Pd3Se4 (Fd-3m) by hybrid DFT (HSE06) → calculated electronic band gap 0.00 eV
W(N3)6 (tungsten hexaazide) (No. 147) by HSE06+D3 → calculated electronic band gap 2.83 eV
SiO2 (silica) (No. 166) by DD-r2SCANH → calculated electronic band gap 10.17 eV; vs experimental value: SiO2 (quartz, P3121): band gap 9.0 eV (approximate)
CdBa2As2 (No. 62) by hybrid DFT (HSE06) → calculated electronic band gap 0.91 eV
MnHgTeO6 (No. 149) by hybrid DFT (HSE06) → calculated electronic band gap 2.93 eV
Sc3Lu3Gd10O24 (No. 2) by hybrid DFT (HSE06) → calculated electronic band gap 5.73 eV
NaNdS2 (R-3m) by r2SCAN+rVV10 (remark: 4f levels left out) → calculated electronic band gap 2.45 eV
quartz-type BPO4 (P3121) by DFT (r2SCAN) → calculated electronic band gap 8.08 eV
MgLi2B4C4 (No. 15) by hybrid DFT (HSE06) → calculated electronic band gap 1.87 eV
Ta2MnCu3Cs6Se4S8 (No. 70) by hybrid DFT (HSE06) → calculated electronic band gap 1.16 eV
Ac5Ca10P4NI20 (No. 1) by hybrid DFT (HSE06) → calculated electronic band gap 2.80 eV
NbTi7Mg31CuN32 (No. 1) by r2SCANh → calculated electronic band gap 1.67 eV
Ca7Ge2S6 (No. 166) by hybrid DFT (HSE06) → calculated electronic band gap 1.14 eV
Al10Mg3Gd12Si6O48 (No. 148) by hybrid DFT (HSE06) → calculated electronic band gap 5.46 eV
SeO2 (selenium dioxide) (No. 33) by G0W0 with spin-orbit coupling → calculated electronic band gap 4.90 eV
Cd10GdLiO8S4 (No. 1) by DFT (r2SCAN) → calculated electronic band gap 0.85 eV
SnZnGeO5 (No. 58) by hybrid DFT (HSE06) → calculated electronic band gap 2.64 eV
Ti6PNS13 (R3) by HSE06+D3 → calculated electronic band gap 1.08 eV
Ho3PON4 (No. 140) by hybrid DFT (HSE06) (remark: 4f levels left out) → calculated electronic band gap 2.75 eV
BiSc4IrSb4I30 (P1) by hybrid DFT (HSE06) → calculated electronic band gap 2.76 eV
Re2OsI9 (No. 11) by r2SCAN+rVV10 → calculated electronic band gap 0.35 eV
LaY3Al4O12 (Pm) by DFT (r2SCAN) → calculated electronic band gap 5.70 eV
La2SrGeTe2 (No. 164) by hybrid DFT (HSE06) → calculated electronic band gap 0.27 eV
Ga2Be3Si6O18 (No. 192) by DFT (PBEsol) → calculated electronic band gap 4.74 eV
Zn4Be16Se19 (I-4) by hybrid DFT (HSE06) → calculated electronic band gap 3.19 eV
TaSbO4 (No. 2) by DFT (r2SCAN) → calculated electronic band gap 3.03 eV; vs experimental value: TaSbO4 (Pna21): band gap 3.7 eV (powder, diffuse reflectance)
Al4ZnAs2Se4 (No. 21) by G0W0 with spin-orbit coupling → calculated electronic band gap 3.04 eV
CuHgTeBr (Pmma) by DFT (r2SCAN) → calculated electronic band gap 0.52 eV
AlCoReSi (No. 216) by DFT (r2SCAN) → calculated electronic band gap 0.00 eV
Nb2Be7Li2O11 (No. 156) by hybrid DFT (HSE06) → calculated electronic band gap 2.74 eV
BiSiS3 (No. 148) by DD-r2SCANH with spin-orbit coupling → calculated electronic band gap 1.38 eV
GaZn3Mg8Se12 (No. 8) by HSEsol → calculated electronic band gap 1.16 eV